DFT results

## As2B3P [#36], interstitial H
the study of a defect (r2SCAN, against HSE06's band edges) results
E_f(defect) at E_F = (E_V + E_C)/2 for the most favorable chemical potentials: 2.86 eV

## AsBeFe4Sb [#127]
r²SCAN results
volume: 14 Å^3/atom

## α-Ga4GeO8
r²SCAN results
total magnetic moment per atom: 0.0 μ_B/atom

## C3WZr2 [#12]
r²SCAN results
remark: with spin-orbit coupling
energy relative to competing phases: 82 meV atom⁻¹

## Li7BaBi [P3m1], (10-12) surface
PBEsol results
surface energy σ: 0.4 J m⁻²

## Ga2Ir3Se4 (001) [#14]
r²SCAN results
workfunction: 4.5 eV

## Ta3MoS8 [Pma2]
r2SCAN+rVV10 results
remark: the magnetic order is undecided
total magnetic moment per atom: 0.0 μ_B/atom

## BaCsSiTe3 [#12]
the study of doping limits (r2SCAN, against HSE06's band edges) results
p-type pinning energy relative to the VBM: 1.14 eV
depth of the n-type pinning level below the bottom of the conduction band: 0.99 eV
min(n-type doping limit below CBM, p-type doping limit above VBM): 0.99 eV

## N3TaTi (01-12) [#161]
r²SCAN results
surface energy σ: 1.5 J m⁻²

## Ag32AuF40Li7 (1-10) [#1]
r²SCAN results
surface energy σ: 0.5 J m⁻²

## AgGa7Gd8O24 (001) [#11]
r²SCAN results
remark: may be polar
surface energy σ: 1.3 J m⁻²

## IrOs3 [#59]
r²SCAN results
mass per unit volume: 22.55 g cm⁻³
energy relative to competing phases: -1 meV atom⁻¹
E_coh per atom: 7.88 eV per atom
density of states at the Fermi energy: 0.66 per eV per atom

## CaYFe2O6 [P21/m]
r2SCAN+U results
formation energy per atom: -2.5 eV per atom

## Ga2Mg3P4 [#111]
r²SCAN results
calculated E_gap: 0.4 eV

## MnRh2Zn [#225]
r²SCAN results
total magnetic moment per atom: 0.0 μ_B/atom

## Ba3PtTe5 [#193]
a learned potential, on a structure that the potential relaxed and DFT didn't results
volume after relaxation with a machine-learning interatomic potential instead of DFT: 32.71 Å^3/atom
MLFF formation energy E_form of the MLFF-optimised structure without DFT re-optimisation: -1.321 eV per atom
machine-learned force field energy above the hull of competing phases (MLFF-optimised geometry, not optimised by DFT): 213 meV atom⁻¹

## As2Ni4Sc [#65]
r²SCAN results
calculated E_gap: 0.0 eV

## Mg5O15Sb4 (1-11) [#1]
r²SCAN results
remark: may be polar
surface energy σ: 1.5 J m⁻²

## F6LiSb [#148]
DD-r2SCANH with spin-orbit coupling results
DD-r²SCANH E_g(min. direct) − E_g(fundamental): 0.01 eV

## Cu11MnAs4S13 [I-4], (101) surface
RPBE results
RPBE ΔE_ads(*O): 1.52 eV

## Cu2HgSeSiTe3 (001) [#8]
r2SCAN+rVV10 results
surface energy σ: 0.4 J m⁻²

## olivine-type Mg2Se4Si
r2SCAN+rVV10 results
shear modulus μ: 27 GPa
Young's modulus (Y): 70 GPa

## CuPrS2 [#14]
r2SCAN+rVV10 results
volume: 20 Å^3/atom
experimental value: volume = 20.10 Å³/atom (diffraction)

## K4SnO [F-43m], (311) surface
learned potential, on a structure that it relaxed and DFT didn't results
N adsorption energy from a machine-learned potential (geometry optimized with that potential, not DFT): 0.95 eV